r2SCAN+rVV10 run on Rb2TiTeS2 (Cmcm, no. 63) finished: computed band gap = 1.10 eV
evGW0 run on alpha-Al2O3 (R-3c) finished: computed band gap = 10.03 eV; vs observed: band gap 8.7 eV (α, single crystal)
DFT-r2SCAN run on LiZnAsO4 (Imma) finished: computed band gap = 2.42 eV
DD-r2SCANH with spin-orbit coupling run on CaTa2N4 (Cmcm, no. 63) finished: computed band gap = 1.15 eV
DFT-HSE06 run on BiSbTeSe2 (R3m) finished: computed band gap = 0.73 eV; vs observed: BiSbTeSe2 (phase not stated): band gap 0.3 eV (single crystal, approximate, bulk gap of topological insulator)
DFT-HSE06 run on ilmenite NaSbO3 (R-3, no. 148) finished: computed band gap = 4.69 eV; vs observed: band gap 3.6 eV (ilmenite)
DFT-HSE06 run on hexagonal YInO3 (P63cm, no. 185) finished: computed band gap = 3.60 eV; vs observed: band gap 3.8 eV (powder, diffuse reflectance edge)
DFT-r2SCAN run on LaCo2Ga9 (P6/mmm, no. 191) finished: computed band gap = 0.00 eV
DFT-HSE06 run on Mg4Te3Se (Pmm2) finished: computed band gap = 2.90 eV
DD-RSH-CAM with spin-orbit coupling run on Ga2SiO5 (P-1) finished: computed band gap = 7.45 eV
HSE06+D3 run on InGaAsP (R3m) finished: computed band gap = 0.84 eV
DD-r2SCANH with spin-orbit coupling run on ordered Mg0.75Zn0.25S (Pmn21, no. 31) finished: computed band gap = 5.29 eV
DFT-HSE06 run on Ba4Ti3O10 (Fmm2, no. 42) finished: computed band gap = 3.87 eV
DFT-HSE06 run on Cu2HgSiTe3S (Cm) finished: computed band gap = 0.79 eV
DD-r2SCANH with spin-orbit coupling run on ZnMoO4 (P2/c, no. 13) finished: computed band gap = 3.96 eV; vs observed: band gap 3.22 eV (wolframite)
r2SCAN+rVV10 run on Li2MgBr4 (Cmmm, no. 65) finished: computed band gap = 5.38 eV
DFT (LDA) run on InSb2Te (P-3m1) finished: computed band gap = 0.00 eV
DFT-HSE06 run on Ca7Ge3N2 (Cmmm) finished: computed band gap = 0.00 eV
DFT-HSE06 run on Cd2FeSbO6 (P21/c, no. 14) finished: computed band gap = 3.29 eV
HSE06 with spin-orbit coupling run on AgGaTe2 (I-42d) finished: computed band gap = 1.00 eV; vs observed: band gap 1.15 eV
DFT-HSE06 run on TaBr4Cl (P-1, no. 2) finished: computed band gap = 3.10 eV
DFT-HSE06 run on hexagonal LiBH4 (P63mc, no. 186) finished: computed band gap = 8.13 eV
DFT-HSE06 run on ZrVO4 (I41/a, no. 88) finished: computed band gap = 2.17 eV
DFT-HSE06 run on alpha-Na3PS4 finished: computed band gap = 3.38 eV; vs observed: band gap 4.05 eV (powder, UV-vis diffuse reflectance)
DFT-r2SCAN run on Ca4ZnO5 (C2/m) finished: computed band gap = 4.01 eV
DFT-r2SCAN run on K2PtBr4 (P4/mmm) finished: computed band gap = 1.74 eV
DFT-r2SCAN run on Y3In5O12 (Ia-3d, no. 230) finished: computed band gap = 2.50 eV
DFT-HSE06 run on MgTiN2 (P2/c, no. 13) finished: computed band gap = 1.34 eV
DFT-HSE06 run on Tb2O2Se (P-3m1, no. 164) (remark: 4f levels left out) finished: computed band gap = 3.13 eV
G0W0 from HSE06 with spin-orbit coupling run on Ag2Al2Te3Se (C2), start: HSE06 finished: computed band gap = 2.36 eV
DD-RSH-CAM with spin-orbit coupling run on beta-Sr2SiO4 finished: computed band gap = 8.30 eV
DFT-r2SCAN run on aragonite CaCO3 (Pnma) finished: computed band gap = 4.90 eV